Simulation summary

Q: What does rVV10 give for VSnS2Se2 (space group P-3m1) (+2% biaxial strain in the (0001) plane, other dimensions held)?
A: The magnetization M is 0.17 μB per atom.

Task: estimate the DFT (r2SCAN) result for ordered AgTe0.25S1.75 (space group P1, triclinic).
Answer: lowest optical-branch frequency at the BZ center (negative for an imaginary mode) 29.01 cm⁻¹, direction-averaged optical dielectric constant 7.261 and orientationally averaged refractive index in the long-wavelength limit 2.695

Q: What does DFT (LDA) give for ordered RbMg0.5Zn0.5F3 (space group Fm-3m, cubic)?
A: The volume per atom is 12.8 Å3/atom.

Task: estimate the DFT (r2SCAN) result for Li2NaAs (space group R3m, rhombohedral).
Answer: formation energy -0.69 eV per atom

Task: estimate the DFT-PBEsol result for WHfAg2O6 (space group R-3, rhombohedral) (remark: without LO-TO splitting).
Answer: highest phonon wavenumber at q = 0 (without LO–TO splitting) 881 cm⁻¹

Q: What does DFT (LDA) give for ordered Ga0.25Al0.25In0.5As0.5P0.25Sb0.25 (space group Pm, monoclinic)?
A: The formation energy is -0.22 eV per atom.

Q: What does r2SCAN+SOC give for PtPd3Zn2Si4 (space group C2, monoclinic)?
A: The volume per atom is 16.0 Å3/atom.

Task: estimate the DFT-PBEsol result for ZnBeSe2 (space group P3m1, trigonal) (-3% strain applied along the [0001] axis).
Answer: elastic strain energy 8.005 meV per atom and uniaxial stress (tension positive) -4.290 GPa

Task: estimate the PET-OMat-S (machine-learned potential) result for Hf3VC2Si2 (space group P3m1).
Answer: K0 165 GPa

Task: estimate the DFT (LDA) result for ZrZn2Ge (space group P4/mmm).
Answer: formation energy -0.46 eV per atom

Task: estimate the DFT-PBEsol result for Mn4NbTi (space group F-43m, cubic).
Answer: lowest optical-branch frequency at the BZ center (negative for an imaginary mode) 157.9 cm⁻¹

Task: estimate the hybrid DFT (HSE06) result for La3In2Ga (space group P-3m1) (-0.75% uniaxial strain along [11-20]) (remark: without LO-TO splitting).
Answer: highest phonon wavenumber at q = 0 (without LO–TO splitting) 147 cm⁻¹

Q: What does r2SCAN+rVV10 give for D03 Fe3Ge ((110) biaxial strain, ε = +2%)?
A: The computed bandgap is 0.00 eV.

Q: What does r2SCAN+SOC give for WFr2OCl5 (space group I4mm, tetragonal) (at a pressure of 8 GPa)?
A: The volume per atom is 23.7 Å3/atom.

Task: estimate the PET-MAD-S 1.6 (machine-learned potential) result for TiAg2BaF8 (space group P2/m, monoclinic).
Answer: G_Hill 13.28 GPa, Young's modulus E in the Hill approximation 35.67 GPa, Poisson's ratio (Voigt–Reuss–Hill average) 0.343, polycrystalline longitudinal sound velocity 3.389 km s⁻¹, polycrystalline transverse sound velocity 1.657 km s⁻¹ and Debye temperature ΘD from the average sound velocity 220.8 K

Q: What does WC give for Ta5Re (space group P4/mmm)?
A: The density of states N(E) averaged over approximately EF ± 0.2 eV is 0.842 states/eV per atom.

Q: What does PET-OMat-S (machine-learned potential) give for LaAg4Ga2 (space group I4/mmm)?
A: The lowest optical-branch frequency at the BZ center (negative for an imaginary mode) is 18.73 cm⁻¹.

Task: estimate the DFT-PBEsol result for PbCdNa2O4 (space group I-42m, tetragonal).
Answer: formation energy -1.16 eV per atom

Q: What does DFT (r2SCAN) give for Ta2HfC3 (space group P-3m1, trigonal)?
A: The formation energy is -0.70 eV per atom.

Q: What does r2SCAN+rVV10 give for TiZnCu2S2Se2 (space group Fmm2, orthorhombic)?
A: The volume per atom is 20.0 Å3/atom.

Task: estimate the DFT (r2SCAN) result for Ba2AuCu (space group R3m) (+1.2% uniaxial strain along [1-100]).
Answer: unit-cell parameter a 4.653 Å, cell parameter along the c axis 24.87 Å, mass per unit volume 5.768 g/cm3, average nearest-neighbour interatomic distance 3.014 Å, shortest Au nearest-neighbour distance 2.669 Å and largest Au–ligand distance in the first coordination shell 2.687 Å

Task: estimate the hybrid DFT (HSE06) result for AlZnBO4 (space group I-4, tetragonal).
Answer: formation energy -2.52 eV per atom

Q: What does DFT (r2SCAN) give for AlScN2 (space group C2/m) (-3% biaxial strain in the (100) plane)?
A: The static dielectric constant ε0 is 35.2.

Q: What does DFT-PBEsol give for AlRhMo2 (space group Pmmm, orthorhombic)?
A: The density of states N(E) averaged over approximately EF ± 0.2 eV is 0.596 states/eV per atom, the mean Fermi speed is 4.094 10⁵ m/s, the G_Hill is 64.35 GPa, the Young's modulus E in the Hill approximation is 177.1 GPa, the Poisson's ratio (Voigt–Reuss–Hill average) is 0.376 and the polycrystalline longitudinal sound velocity is 5.941 km s⁻¹.

Task: estimate the HSE06+BSE result for Be2SSe (space group P-4m2) (+0.8% uniaxial strain along [110]).
Answer: index of refraction n at a wavelength of 589 nm accounting for electron-hole attraction 2.555

Q: What does PET-OMat-S (machine-learned potential) give for NbTaVC3 (space group P4mm, tetragonal)?
A: The G_Hill is 173.3 GPa, the Young's modulus E in the Hill approximation is 434.5 GPa, the stiffness matrix element C11 is 525.8 GPa, the stiffness matrix element C12 is 223.0 GPa, the stiffness matrix element C13 is 142.4 GPa and the stiffness matrix element C33 is 576.7 GPa.

Q: What does PET-MAD-S 1.6 (machine-learned potential) give for Ru5PdTa2Si4 (space group I4/mmm, tetragonal)?
A: The K0 is 215 GPa.

Q: What does hybrid DFT (HSE06) give for Mo2WRu3Ni6 (space group C2/m)?
A: The density of states N(E) averaged over approximately EF ± 0.4 eV is 0.540 states/eV per atom and the formation energy referenced to the P4/mmm phases of WRuNi2 and MoRuNi2 is -0.976 meV per atom.

Task: estimate the MACE-MPA-0 (machine-learned potential) result for TaLaBa2O6 (space group C2/m, monoclinic).
Answer: volume per atom 16.6 Å3/atom

Q: What does r2SCAN+D3(BJ) give for In3BP4 (space group R3m, rhombohedral) (at the lattice parameters of Ga3BP4)?
A: The density of states N(E) averaged over approximately EF ± 0.2 eV is 0.023 states/eV per atom.

Task: estimate the DFT (LDA) result for rock-salt ZnS (space group Fm-3m) (remark: without LO-TO splitting).
Answer: highest phonon wavenumber at q = 0 (without LO–TO splitting) 118 cm⁻¹
In experiments on ZnS (F-43m), the highest zone-centre phonon is 278 cm⁻¹ (at 16 K, by Raman scattering).

Q: What does DFT-PBEsol give for MoTi3C2As2 (space group P3m1, trigonal)?
A: The formation energy is -0.85 eV per atom.